Simulation summary

r2SCAN gives cubic As1 Pr4 S3 (space group Pm-3m) a cell volume per atom of 25.5 A^3/atom. r2SCAN gives Sc3Se (space group Cmcm) (remark: the magnetic order is undecided) a max. atomic moment of 0.22 μB, a saturation magnetic polarisation J_s of 0.00 T, a magnitude of the spin polarisation of the Fermi-level density of states of 0.00 % and an energy gain of the FM state over the most stable alternative spin configuration of -1 meV per magnetic atom. r²SCAN+rVV10 predicts that tetragonal Bi2 Mg1 Na1 (space group I4/mmm) has a volumetric mass density of 6.44 g/cc, an energy relative to competing phases of 125 meV per atom, a cohesion energy of 2.27 eV per atom and an electronic density of states at the Fermi level N(E_F) of 0.44 per eV per atom. r²SCAN, with independent particles gives tetragonal Ir1 La1 Zr1 (space group P4/nmm) an optical constant k of the film at 365 nm of 2.43 and a n_film(365 nm) of 2.72. r2SCAN predicts that tetragonal Li1 O2 Sc1 (space group I41/amd) has a lattice thermal conductivity along the a axis at 300 K from the Boltzmann transport equation with r2SCAN of 5.91 W/mK, a lattice thermal conductivity along the b axis at 300 K (BTE, r2SCAN) of 5.91 W/mK, a c-axis lattice thermal conductivity at 300 K from the Boltzmann transport equation with r2SCAN of 5.65 W/mK, a phonon mean free path at which the normalized cumulative κ_L reaches 0.5 (BTE with r2SCAN, T = 300 K) of 38.4 nm, an isotopically pure average lattice thermal conductivity at 300 K (r2SCAN, BTE) of 5.85 W/mK and a relative weight of four-phonon processes in the scattering of heat-conducting phonons at 300 K (r2SCAN Boltzmann transport) of 28.8 %. r²SCAN+rVV10 gives a (041) slab of orthorhombic Ca1 F4 Ra1 (space group Cmc21) a surface energy γ of 0.57 J/m². r²SCAN+U predicts that monoclinic Al1 Cr1 O8 W2 (space group Cm) has a bulk modulus of 234 GPa. HSE06+D3 predicts that trigonal Cd1 Se1 (space group P3221) has a calculated lowest direct bandgap of 1.52 eV, a volumetric mass density of 6.73 g/cc and an energy relative to competing phases of 57 meV per atom. Measurements on Cd1 Se1 (P63mc) find a band gap of 1.8 eV (295 K) and a density of 5.74 g/cm³ (300 K). r²SCAN+rVV10 gives a (021) slab of monoclinic N2 O1 S3 (space group Cc) a surface energy γ of 0.19 J/m². r²SCAN with independent particles and HSE06's gap, at 589 nm predicts that orthorhombic Au2 O10 Se3 (space group Cmc21) has a Δn at 589 nm (for hν < direct E_g) of 0.257 and a n at 589 nm (for ħω < direct E_g) of 2.09. r2SCAN predicts that cubic B1 Hf1 Ru3 (space group Pm-3m) has a bulk modulus of 260 GPa. HSE06 gives hexagonal YGaO3 (space group P63cm) a calculated lowest direct bandgap of 4.82 eV. r²SCAN+rVV10 gives Ba10Bi4O3 (space group I4/mmm) a volumetric mass density of 6.52 g/cc, an energy relative to competing phases of 20 meV per atom, a cohesion energy of 4.15 eV per atom and an electronic density of states at the Fermi level N(E_F) of 0.44 per eV per atom. HSE06 gives monoclinic Nb1 O4 Tl1 (space group P2/c) a lattice thermal conductivity along the most conductive direction at 300 K from the Boltzmann transport equation with HSE06 of 6.60 W/mK. r²SCAN+rVV10 gives monoclinic Mg3 S1 Te2 (space group Cc) a cell volume per atom of 29.3 A^3/atom. r2SCAN predicts that orthorhombic S1 Sb1 Sc2 (space group Pnma) has a cell volume per atom of 22.1 A^3/atom. r²SCAN, from the optical spectrum predicts that orthorhombic Ca1 Cu1 Sn1 (space group Imm2) has a plasma frequency ω_p of the free electrons of 3.16 eV. HSE06, on the structure from r²SCAN+U, of the electrons alone, at long wavelengths gives monoclinic Lu1 Mo1 O4 (space group C2/c) a birefringence magnitude of 0.172 and a n of 2.187. r2SCAN predicts that tetragonal Al4 Er1 Fe8 (space group I4/mmm) (remark: 4f moments left out) has a magnetization M of 1.45 μ_B/atom. derived from AMSET without the carriers' screening of phonons (r²SCAN's bands fitted to HSE06's, with spin-orbit coupling), and from the phonons' Boltzmann equation (r²SCAN+rVV10) gives orthorhombic K2 O3 Sn1 (space group Pnma) a peak n-type ZT at 900 K with the lattice thermal conductivity scaled from 300 K of 0.188. r2SCAN predicts that KNaMg2Si4O10F2 (space group C2/m) has a lattice thermal conductivity along the a axis at 300 K from the Boltzmann transport equation with r2SCAN of 11.71 W/mK, a lattice thermal conductivity along the b axis at 300 K (BTE, r2SCAN) of 11.44 W/mK, a c-axis lattice thermal conductivity at 300 K from the Boltzmann transport equation with r2SCAN of 1.34 W/mK, a phonon mean free path at which the normalized cumulative κ_L reaches 0.5 (BTE with r2SCAN, T = 300 K) of 9.7 nm, an isotopically pure average lattice thermal conductivity at 300 K (r2SCAN, BTE) of 8.07 W/mK and a relative weight of four-phonon processes in the scattering of heat-conducting phonons at 300 K (r2SCAN Boltzmann transport) of 15.2 %. HSE06, of the electrons alone, at long wavelengths gives rhombohedral Ba2 Hf7 O16 (space group R-3) a birefringence magnitude of 0.041 and a n of 2.027. HSE06 gives orthorhombic Ba1 N2 Si1 (space group Cmce) a cell volume per atom of 15.2 A^3/atom. In the lab, it shows a volume of 15.09 Å³/atom (150 K, diffraction). r2SCAN gives CaNb2O6 (space group Pbcn) a bulk modulus of 108 GPa.